Calculated properties

crystal; symmetry; system; functional; remark; result; observed
SiNbCN; P4/mmm; -; MACE-MPA-0 (machine-learned potential); -; bulk elastic modulus 242 GPa; -
Hf3Se5S; -; two-dimensional (2D) nanosheet, both in-plane lattice constants changed by +2.4%; HSE06@PBE; -; calculated electronic band gap 1.87 eV; -
half-Heusler LuNiSb; F-43m; -; GGA-PBEsol; -; "νH 0.240; longitudinal acoustic velocity (polycrystalline average) 4.467 km s⁻¹; vt (polycrystal) 2.614 km s⁻¹; Debye temperature (elastic) 319.9 K"; longitudinal speed of sound = 4.5 km/s (polycrystal, 295 K, ultrasonic pulse measurement), transverse speed of sound = 2.585 km/s (polycrystal, 295 K, ultrasonic pulse measurement)
Zr4MoC5; R-3m; uniaxially strained by +2.4% along [0001]; r²SCAN; -; "unit-cell edge length a 3.261 angstrom; unit-cell parameter c 41.10 angstrom; mass density 6.858 g/cm^3; average nearest-neighbour interatomic distance 2.312 angstrom; shortest Mo–neighbor distance in the first coordination shell 2.247 angstrom; distance from molybdenum to the furthest atom in its first coordination sphere 2.247 angstrom"; -
ordered Sc0.8In0.2N; R-3m; biaxially strained by -0.75% in the (0001) plane; PET-OMAD-S (machine-learned potential); -; "strain energy Es 1.791 meV per atom; average in-plane stress (σxx + σyy)/2 (tensile > 0) -3.388 GPa"; -
InGaZnO4; R3m; +1% uniaxial strain along [11-20]; GGA-PBEsol; -; average strain perpendicular to the loading direction -0.350 %; -
Mo2CoPtSi2; R-3m; -; DFT-LDA; -; formation energy 0.13 eV atom⁻¹; -
AlYO3; P3m1; -; DFT-LDA; doubtful: the cell is unstable against strain in DFT; "stiffness matrix element C11 273.9 GPa; stiffness matrix element C12 157.8 GPa; stiffness matrix element C13 77.78 GPa; stiffness matrix element C33 96.20 GPa; stiffness matrix element C44 65.35 GPa"; -
In3GaSe3S; -; two-dimensional (2D) nanosheet; DFT-LDA; -; CBM depth below vacuum 4.86 eV; -
Bi2Te; P-3m1; -; PBE+D3; -; mean atomic volume 34.3 A^3/atom; -
CoNiCu2; P4mm; biaxially strained by -3.6% in the (001) plane; GGA-PBEsol; -; net magnetic moment μ 0.48 μB per atom; -
CdZn2Se3; Cm; Cm order; GLLB-SC; -; calculated electronic band gap 1.63 eV; -
Sr2RuHfO6; I4/m; -; GGA-PBE; -; formation energy -2.62 eV atom⁻¹; -
Sn2CGe; Pm; at p = 6 GPa; r²SCAN; doubtful; mean density of states in a window of roughly ±0.2 eV centred on EF 0.351 states/eV per atom; -
ordered GaP0.4As0.6; Imm2; uniaxially strained by +2% along [010]; GGA-PBEsol; -; "strain energy Es 3.083 meV per atom; stress along the uniaxial loading direction (positive for tension) 2.348 GPa"; -
ordered In0.5Al1.5O3; R3; biaxially strained by +0.75% in the (10-10) plane; GGA-PBE; -; "unit-cell parameter c 13.56 angstrom; mass density 4.927 g/cm^3; average nearest-neighbour interatomic distance 1.914 angstrom; shortest Al–neighbor distance in the first coordination shell 1.879 angstrom; distance from aluminum to the furthest atom in its first coordination sphere 2.055 angstrom; out-of-plane strain normal to (10-10) -0.488 %"; -